Calculated properties

## BaCaCuH5 in Ama2
r²SCAN+rVV10 results
volume: 13.5 Å^3/atom

## rhombohedral Cs<sub>3</sub>ScBr<sub>6</sub> (cesium scandium bromide) in R-3c, #167
r²SCAN+rVV10 results
density: 3.71 g/cm^3
energy relative to competing phases: 24 meV per atom
cohesive energy: 3.59 eV atom⁻¹

## orthorhombic ZrNb<sub>2</sub>C<sub>3</sub> (zirconium niobium carbide) in Immm, #71
r2SCAN meta-GGA results
E<sub>f</sub>: -0.77 eV atom⁻¹

## orthorhombic CaCu<sub>2</sub>O<sub>4</sub> (calcium copper oxide) in Fmmm, #69
r2SCAN meta-GGA results
volume: 12.6 Å^3/atom

## triclinic MgAl<sub>2</sub>Si<sub>10</sub>O<sub>24</sub> in P1, #1
GGA-PBEsol results
net magnetization: 0.00 μ_B/atom

## Mg4Rh7Ge6 in Im-3m
GGA-PBEsol results
net magnetization: 0.00 μ_B/atom

## cubic La<sub>6</sub>Zr<sub>21</sub>C<sub>26</sub> (lanthanum zirconium carbide) in Fm-3m, #225
r2SCAN meta-GGA results
modulus of rigidity (G): 118 GPa
E: 288 GPa

## tetragonal BaScSi (barium scandium silicide) in P4/nmm, #129
r²SCAN+rVV10 results
K<sub>0</sub>: 41 GPa

## cubic K<sub>3</sub>BiSe<sub>3</sub> (potassium bismuth selenide) in P2<sub>1</sub>3, #198
r²SCAN+rVV10 results
calculated energy gap: 2.40 eV

## orthorhombic Ba<sub>3</sub>Y<sub>2</sub>O<sub>6</sub> (barium yttrium oxide) in Cmce, #64
r2SCAN meta-GGA results
modulus of rigidity (G): 37 GPa
E: 98 GPa

## orthorhombic HfIn intermetallic in Cmcm, #63
GGA-PBEsol results
modulus of rigidity (G): 38 GPa
E: 103 GPa

## ZnBeI4 in Pnma
r²SCAN+rVV10 results
volume: 34.4 Å^3/atom

## monoclinic La<sub>2</sub>ScZr<sub>4</sub>S<sub>10</sub> (lanthanum scandium zirconium sulfide) in C2/m, #12
r2SCAN meta-GGA results
E<sub>f</sub>: -2.06 eV atom⁻¹

## monoclinic Zn<sub>4</sub>GaAlAs<sub>2</sub>Se<sub>4</sub> in P2, #3
r2SCAN meta-GGA results
modulus of rigidity (G): 34 GPa
E: 87 GPa

## cubic Sc<sub>3</sub>ZrP<sub>4</sub> (scandium zirconium phosphide) in Pm-3m, #221, (100) surface plane
r2SCAN meta-GGA results
E<sub>surf</sub>: 0.85 J m⁻²

## tetragonal Na<sub>2</sub>Pd<sub>5</sub>GeI<sub>2</sub>Br<sub>2</sub> in I4/mmm, #139, non-spin-polarized
r²SCAN+rVV10 results
volume: 23.0 Å^3/atom

## tetragonal BiMgTaO<sub>6</sub> (bismuth magnesium tantalum oxide) in P4<sub>2</sub>nm, #102
r2SCAN meta-GGA results
volume: 12.1 Å^3/atom

## cubic Ta<sub>3</sub>Ir<sub>4</sub>Al<sub>2</sub>Sb<sub>3</sub> (tantalum iridium aluminum antimonide) in P-43m, #215, (111) surface plane
r²SCAN+rVV10 results
remark: may be polar
E<sub>surf</sub>: 2.04 J m⁻²

## orthorhombic Ce<sub>2</sub>Ni<sub>4</sub>Al<sub>3</sub> intermetallic in Cmce, #64, (101) surface plane, non-spin-polarized
r2SCAN meta-GGA results
WF: 3.85 eV

## hexagonal Sc<sub>2</sub>MoC<sub>2</sub>Cl in P6<sub>3</sub>/mmc, #194
r2SCAN meta-GGA results
net magnetization: 0.00 μ_B/atom

## orthorhombic CuV<sub>2</sub>O<sub>5</sub> (copper vanadium oxide) in Pnma, #62
r2SCAN meta-GGA results
maximum local magnetic moment: 0.68 μ_B
magnetic polarization J: 0.00 T
magnetic energy difference ΔE = E<sub>other</sub> − E<sub>FM</sub> (lowest-energy other order): -3 meV per magnetic atom

## theta-TaN, non-spin-polarized
r2SCAN meta-GGA results
volume: 10.8 Å^3/atom
experimental value: TaN (P-6m2): volume 10.78 Å³/atom (diffraction)

## ScTi8O6 in P2/m
r2SCAN meta-GGA results
net magnetization: 0.00 μ_B/atom

## trigonal ZrMo<sub>7</sub>N<sub>8</sub> (zirconium molybdenum nitride) in P3m1, #156
r2SCAN meta-GGA results
density: 8.81 g/cm^3
energy relative to competing phases: 96 meV per atom
cohesive energy: 5.85 eV atom⁻¹
D(E<sub>F</sub>): 0.51 per eV per atom